{"formula": "BaMn2As2", "sg": "No. 139", "xc": "r2SCANh", "remark": "in its own antiferromagnetic order", "magnetic moment [μB per atom]": 0.00}
{"formula": "ceria (CeO2)", "sg": "No. 225", "xc": "DFT-LDA", "isotropic shear modulus [GPa]": 87.6, "isotropic Young's modulus [GPa]": 230, "isotropic Poisson's ratio": 0.314, "elastic constant C11 [GPa]": 377, "elastic constant C12 [GPa]": 121, "elastic constant C13 [GPa]": 121, "lab value": "shear modulus 82.7 GPa (cubic fluorite, ceramic, ultrasonic shear sound speed and XRD density), Young's modulus 200 GPa (ceramic, 297 K), Poisson's ratio 0.311 (cubic), C11 403 GPa (fluorite, single crystal, 298 K), C12 105 GPa (fluorite, single crystal, 298 K)"}
{"formula": "CeS", "sg": "Fm-3m", "xc": "r²SCAN", "formation energy [eV per atom]": -2.35, "lab value": "formation enthalpy -459.4 kJ/mol (298 K)"}
{"formula": "tetragonal ZrO2", "xc": "DFT-LDA", "formation energy [eV per atom]": -3.80, "lab value": "ZrO2 (phase not stated): formation enthalpy -1080 kJ/mol, or -3.73 eV/atom (298 K)"}
{"formula": "ilmenite FeTiO3", "sg": "No. 148", "xc": "GGA-PBEsol", "bulk modulus [GPa]": 202, "lab value": "bulk modulus 170 GPa (ilmenite)"}
{"formula": "cubic BN", "xc": "PBE+D3", "lattice constant a [Å]": 3.607, "lab value": "a = 3.615 Å (cubic (fcc))"}
{"formula": "YNiSi3", "sg": "No. 65", "xc": "r2SCAN0", "volume [Å³ per atom]": 16.0, "lab value": "YNiSi3 (Amm2): volume 16.59 Å³/atom (diffraction)"}
{"formula": "cubic Co3O4", "xc": "GGA-PBE", "elastic constant C33 [GPa]": 300, "elastic constant C44 [GPa]": 91.8, "elastic constant C66 [GPa]": 91.8}
{"formula": "orthorhombic Ba2YCu3O7", "xc": "MS2", "spin moment of Cu [μB]": 0.51}
{"formula": "alpha-alane (AlH3)", "xc": "rVV10", "volume [Å³ per atom]": 8.6, "lab value": "AlH3 (Pnnm): volume 9.52 Å³/atom (293 K, diffraction)"}
{"formula": "Tl2O3", "sg": "No. 206", "xc": "BLYP", "formation energy [eV per atom]": -0.61, "lab value": "formation enthalpy -395 kJ/mol"}
{"formula": "NaCl-type KI", "xc": "r2SCAN+rVV10", "static dielectric constant": 4.7, "lab value": "static permittivity 5.1 (table mostly at 300 K)"}